Computed values

1. FeCoSi<sub>4</sub> (R-3m, No. 166): PBEsol ΔH<sub>f</sub> -0.48 eV/atom
2. GeSi11 (P1): PBEsol volume per atom 20.3 Å³ per atom
3. HfMoCN (P3m1, No. 156), (11-20) face, 4.5 Å thick film: PBEsol D(E) averaged from about 0.2 eV below to about 0.2 eV above E<sub>F</sub> 0.776 states/eV per atom
4. tausonite (strontium titanium oxide): optB88-vdW volume per atom 12.1 Å³ per atom; vs experimental value: volume 11.91 Å³/atom (diffraction)
5. InGaAlSb3 (P3m1), (11-20) surface, 4.4 Å film: PBE+D3(BJ) VBM depth below vacuum 4.83 eV
6. lautite (CuAsS) (Pnma), (100) surface, 16.8 Å film: LDA E<sub>surf</sub> 0.62 J/m^2
7. Zr<sub>2</sub>As<sub>3</sub>Se (P4mm, No. 99), neutral V<sub>Zr</sub> defect (next to 8 As and 1 Se), 24-atom simulation cell: PBEsol average outward breathing displacement of the defect's nearest neighbours -0.041 angstrom, greatest distance moved by any host atom 0.076 angstrom
8. ordered W<sub>0.5</sub>Mo<sub>0.5</sub>O<sub>3</sub> (P4cc, No. 103), Ta<sub>Mo</sub> defect, 1 out of 4: PBE+U (remark: doubtful) net spin magnetisation per cell 0.002 μB, maximum local spin moment 0.000 μB
9. scandium orthoaluminate (R3c, No. 161), (11-20) face, 5.0 Å thick film: PBE VBM depth below vacuum 6.40 eV
10. arsenic(III) selenide (C2/m, No. 12), atomically thin sheet, 2L: PBE+D3(BJ) calculated VBM–CBM gap 0.72 eV; vs experimental value: bulk As2Se3 (amorphous): optical gap 1.8 eV (bulk glass)
11. GeSiO4 (C2221), N substituting for O (site 2 of 2), 12.5% N: PW91 calculated largest energy gap near the Fermi level 2.673 eV, calculated gap between the highest occupied and lowest unoccupied levels 1.026 eV
12. alpha-quartz SiO2 (P3221), neutral Li interstitial, 27-atom cell: revPBE calculated largest energy gap near the Fermi level 5.792 eV, calculated gap between the highest occupied and lowest unoccupied levels 0.000 eV; vs experimental value: undoped SiO2 (α-quartz, P3121): band gap 8.9 eV